In2AlNSb2 (space group I-4m2) | DFT-PBEsol | average volume per atom: 25.4 Å^3/atom
Si2SnGe (space group P-4m2, No. 115) | rev-vdW-DF2 | average volume per atom: 25.0 Å^3/atom
Al5P2As2Sb (space group Imm2, No. 44) | DFT (r2SCAN) | average volume per atom: 23.1 Å^3/atom
AlIn2GaSe4 (space group I222, No. 23) | PET-OMat-S (machine-learned potential) | average volume per atom: 26.4 Å^3/atom
MgSn2ZnO4 (space group Cmmm, No. 65) | DFT (r2SCAN) | average volume per atom: 13.7 Å^3/atom
Nb3W (space group Fm-3m, No. 225) | DFT-PBE | average volume per atom: 17.4 Å^3/atom
LiAgSnSb2 (space group P-4m2, No. 115) | WC | average volume per atom: 27.0 Å^3/atom
Au3CuSn4 (space group C2/m) | SevenNet-0 (machine-learned potential) | average volume per atom: 22.7 Å^3/atom
scheelite LaNbO4 | MACE-MPA-0 (machine-learned potential) | average volume per atom: 14.5 Å^3/atom [measured: LaNbO4 (C2/c): volume = 13.95 Å³/atom (diffraction)]
WPdSi (space group Pnma, No. 62) | PET-MAD-S 1.6 (machine-learned potential) (remark: doubtful: it relaxed to a cell whose proportions differ from the given one's by over 8%) | average volume per atom: 14.6 Å^3/atom
CuPt-ordered In2PAs (space group R3m) | PET-MAD-S 1.6 (machine-learned potential) | average volume per atom: 27.0 Å^3/atom
ZnAl2Se4 (space group Fd-3m) | SevenNet-l3i5 (machine-learned potential) | average volume per atom: 21.8 Å^3/atom [measured: ZnAl2Se4 (I-4): volume = 23.58 Å³/atom (diffraction)]